{"formula": "ZrTaAg", "sg": "#129", "xc": "SCAN", "cell volume per atom [Å³ per atom]": 18.8}
{"formula": "orthorhombic ZnGeN2", "case": "under uniaxial strain of +1% in the [100] direction", "xc": "DFT-PBEsol", "cell volume per atom [Å³ per atom]": 11.4, "measured": "unstrained ZnGeN2 (Pna21): volume = 11.40 Å³/atom (diffraction)"}
{"formula": "Pd3AuZn4", "sg": "P4/mmm", "xc": "DFT-PBEsol", "cell volume per atom [Å³ per atom]": 14.1}
{"formula": "TiZn2Si", "sg": "#123", "case": "-1% isotropic strain within the (001) plane", "xc": "DFT (LDA)", "cell volume per atom [Å³ per atom]": 13.2}
{"formula": "Hg2AuCu", "sg": "#123", "xc": "DFT-r2SCAN", "cell volume per atom [Å³ per atom]": 18.1}
{"formula": "Co2TaSi3", "sg": "#115", "xc": "DFT-HSE06", "cell volume per atom [Å³ per atom]": 13.7}
{"formula": "CdHg2Zn2Se5", "sg": "#119", "case": "+1% isotropic strain within the (001) plane", "xc": "DFT-r2SCAN", "cell volume per atom [Å³ per atom]": 26.7}
{"formula": "TaMoS3Se", "sg": "P3m1", "xc": "DFT (LDA)", "cell volume per atom [Å³ per atom]": 18.3}